First-principles data

formula & space group & method & compression modulus [GPa] & observed \\
\hline
NiPd₃Al₄ & Im-3m & DFT (PBE) & 156 & - \\
Gd₂Pd₂Bi & P4/mbm & DFT (r2SCAN) & 86 & - \\
B2 GdRh & - & DFT (r2SCAN) & 109 & - \\
E-phase TiNiSi & - & DFT (r2SCAN) & 187 & - \\
Mg₆Pb₂Si & Immm & DFT (r2SCAN) & 47 & - \\
Sc₃AlC₄ & Immm & DFT (r2SCAN) & 172 & - \\
KNd(SO₄)₂ & P-1 & r²SCAN+rVV10 & 58 & - \\
LaPtO₃ & P2₁/c & DFT (r2SCAN) & 153 & - \\
CaRu₆B₄ & P-6m2 & DFT (PBE) & 237 & - \\
Li₅GaPb & R3m & DFT (r2SCAN) & 29 & - \\
TiNbSe2 & P-3m1 & DFT (r2SCAN) & 138 & - \\
LaPtSn & Cmc2₁ & DFT (r2SCAN) & 89 & - \\
CsTl₂NbSe₄ & I-42m & r²SCAN+rVV10 & 21 & - \\
OsSbTe & P21/c & DFT (r2SCAN) & 127 & - \\
ThRu₂Ge₂ & I4/mmm & DFT (r2SCAN) & 164 & - \\
gadolinium borate & P2₁ & r²SCAN+rVV10 & 114 & GdBO3 (monoclinic pseudo-vaterite, C2/c): bulk modulus = 170 GPa (nanostructure, 300 K, synchrotron powder XRD in diamond anvil cell) \\
perovskite SrVO₃ & - & DFT (r2SCAN) & 198 & - \\
LiV₃N₄ & Pnnm & DFT (r2SCAN) & 278 & - \\
SrAg2Ge2 & I4/mmm & DFT (r2SCAN) & 69 & - \\
MnAu3 & Pmmn & DFT (r2SCAN) & 136 & - \\
La₆Mg₇Ag₅ & P-62m & DFT (r2SCAN) & 45 & - \\
TiV₂H₆ & Immm & DFT (r2SCAN) & 124 & - \\
A15 V₃Ir & - & DFT (r2SCAN) & 257 & - \\
pyroxmangite (manganese metasilicate) & P-1 & r²SCAN+U & 99 & MnSiO3 (clinopyroxene P21/c): bulk modulus = 102 GPa \\